| crystal | space group | system | measured | theory | remark | result |
|---|---|---|---|---|---|---|
| BN | P-6m2 | +4.5% biaxial strain in the (0001) plane | - | vdW-DF | - | E_strain 106.9 meV atom⁻¹; average in-plane stress (tensile positive) 36.14 GPa |
| Mn3Ni4ZnO12 | Im-3 | - | - | PBE+U | - | magnetization M 0.8 μB/atom |
| ScGaO3 | R32 | +2.4% biaxial strain in the (0001) plane, other dimensions held | - | PBE | - | E_strain 17.31 meV atom⁻¹; average in-plane stress (tensile positive) 9.975 GPa |
| MgGeSi2O7 | C2 | - | - | MACE-MPA-0 (machine-learned potential) | - | mean atomic volume 11 Å³/atom |
| TaSi6C7 | R3m | - | - | PET-OMat-S (machine-learned potential) | - | elastic constant C44 84.06 GPa |
| SnPtS4 | P3m1 | +1.6% biaxial strain in the (0001) plane, other dimensions held | - | PBE0 | - | calculated Eg^dir 2.842 eV |
| LiMnPO4 | Pnma | - | volume = 10.81 Å³/atom (diffraction) | PBE+U | - | mean atomic volume 11 Å³/atom |
| MgZnSe2 | Cm | -1.2% uniaxial strain along [001] | - | PBE | - | hole eff. mass (directional harmonic avg.) 0.419 m₀; E_strain 0.559 meV atom⁻¹; stress along the uniaxial loading direction (positive for tension) -0.587 GPa |
| face-centered cubic Ru | - | - | Ru (P63/mmc): shear modulus = 170 GPa (296 K), Young's modulus = 414 GPa (annealed) | PBE | - | D(E) averaged from about 0.2 eV below to about 0.2 eV above EF 1.099 states/eV per atom; mean carrier speed at the Fermi energy 6.711 10⁵ m/s; VRH shear modulus G 188.5 GPa; Young's modulus E in the Hill approximation 470.6 GPa; elastic constant C11 478.0 GPa; elastic constant C12 227.7 GPa |
| AlB5P6 | P-62m | at 4 GPa | - | PBE+D3(BJ) | - | mean atomic volume 15 Å³/atom |
| Ti5S2Se8 | P-3m1 | on the lattice of Hf5S2Se8 | - | LDA | doubtful | D(E) averaged from about 0.4 eV below to about 0.4 eV above EF 0.365 states/eV per atom |
| CaBaHf2O6 | P4/mmm | - | - | SevenNet-l3i5+D3(BJ) (machine-learned potential) | without LO-TO splitting | highest phonon wavenumber at q = 0 (without LO–TO splitting) 801 cm^-1 |
| HgBr | I4/mmm | - | - | r2SCAN+D3(BJ) | - | hole eff. mass (directional harmonic avg.) 0.721 m₀ |
| NiAs2S6 | P-31m | - | - | RPBE | - | D(E) averaged from about 0.2 eV below to about 0.2 eV above EF 0.935 states/eV per atom |
| LaBiFe2O6 | R3 | +1.6% biaxial strain in the (0001) plane | - | LDA | - | magnetization M 0.7 μB/atom |
| TaC | P63/mmc | - | TaC (Fm-3m): bulk modulus = 330 GPa (298 K, isothermal) | r2SCAN | - | bulk modulus B 268 GPa |
| BiInSe2Te | R3m | - | - | PBE+D3(BJ) | - | lowest q = 0 optical phonon frequency ν_opt (minus sign if imaginary) 44.08 cm^-1 |
| TiSnAs2S2 | Imm2 | - | - | r2SCAN+rVV10 | doubtful: it includes the strain energy of another functional's geometry | formation energy from the elements -0.5 eV per atom |
| Ga3Al3PAs5 | P3m1 | - | - | HSE06@PBE | - | calculated Eg^dir 1.310 eV |
| Ti2Ru4NiAl3 | P4mm | - | - | PBE | doubtful: it includes the strain energy of another functional's geometry | formation energy from the elements -0.7 eV per atom |
| GaAl3N4 | P-43m | +5.4% shear strain between [001] and [110] | - | LDA | - | conduction-band effective mass 0.40 m₀ |
| W2SSe3 | C2/m | - | - | GFN1-xTB (tight binding) | - | hole eff. mass (directional harmonic avg.) 0.758 m₀ |
| GaAlNAs | P3m1 | +2.4% uniaxial strain along [11-20], other dimensions held | - | PBEsol | - | D(E) averaged from about 0.2 eV below to about 0.2 eV above EF 0.095 states/eV per atom; E_strain 4.353 meV atom⁻¹; stress along the uniaxial loading direction (positive for tension) 3.717 GPa |
| RuAgCu | P3m1 | - | - | PBEsol | - | calculated energy gap 0.0 eV |